1. Ba2FeTaO6 [Fm-3m]: r2SCAN largest spin moment on one atom 4.130 μB
2. MoCrSi2 [P2_1, No. 4], (001) biaxial strain, ε = -1.6%: PBE (remark: doubtful) largest spin moment on one atom 1.375 μB
3. rhombohedral BiFeO3 [R3c], at 2 GPa: SCAN largest spin moment on one atom 3.958 μB [experimental value: BiFeO3 (rhombohedrally distorted perovskite, R3c) at ambient pressure: ordered moment = 4.11 μB (single crystal, for Fe)]
4. VS2 [Pa-3]: PBE+D3(BJ) largest spin moment on one atom 2.161 μB, energy relative to the Imma structure -194.0 meV/atom
5. Sc9V4Fe [P63/mmc]: PBE largest spin moment on one atom 0.600 μB
6. Ni4Ta4Ge7 [I4/mmm]: PBE largest spin moment on one atom 0.000 μB
7. Mg2MnSe3 [C2/m, No. 12], (100) biaxial strain, ε = +2%: r2SCAN largest spin moment on one atom 4.399 μB
8. LiTi2Fe6O13 [P1, No. 1]: PBE+U largest spin moment on one atom 4.330 μB
9. NiInF5 [Cmcm]: r2SCAN largest spin moment on one atom 1.790 μB
10. CdNiO2 [R-3m], +2.4% biaxial strain in the (0001) plane: LDA (VWN)+U largest spin moment on one atom 1.759 μB
11. FeTaO4 [P2/c, No. 13]: LDA largest spin moment on one atom 3.943 μB [experimental value: FeTaO4 (P42/mnm): ordered moment = 2.96 μB (for Fe, 77 K)]
12. Tl2ZnVF7 [Ima2, No. 46]: r2SCAN largest spin moment on one atom 1.860 μB
13. VO [R-3m, No. 166], uniaxial strain ∥ [0001]: -1%: mBJ largest spin moment on one atom 2.441 μB
14. NiO8Cl2, 2D form: HSE06 largest spin moment on one atom 1.757 μB
15. Cu2CoSnSe4 [Fmm2, No. 42], under 4.5 GPa pressure: HSEsol largest spin moment on one atom 2.320 μB
16. Bi2Cr4O11 [C2/m, No. 12]: PBE+U largest spin moment on one atom 2.460 μB
17. CuSeO4 [Cmcm, No. 63]: HSE06 largest spin moment on one atom 0.801 μB [experimental value: CuSeO4 (Pnma): ordered moment = 0.9 μB (for Cu, give or take 0.1, at 7.2 K, by neutron diffraction, on a powder)]
18. filled skutterudite Co4SnSb12: PBE largest spin moment on one atom 0.000 μB
19. Fe2S2Se, 2D form: HSE06 (remark: not the ground state) largest spin moment on one atom 1.824 μB
20. Cd2Mn3O8 [C2/m, No. 12], (010) biaxial strain, ε = -3%: PBEsol+U largest spin moment on one atom 2.882 μB
21. ilmenite-type MnNiO3: PBE largest spin moment on one atom 2.360 μB [experimental value: ordered moment = 2.2 μB (for Mn, neutron diffraction)]
22. SrAs2V2O8 [R-3, No. 148]: PBE+U largest spin moment on one atom 2.620 μB
23. Sr2HfRuO6 [I4/m, No. 87]: HSEsol largest spin moment on one atom 1.548 μB
24. BaLaNi2O5 [P4/mmm, No. 123]: PBE+U largest spin moment on one atom 1.640 μB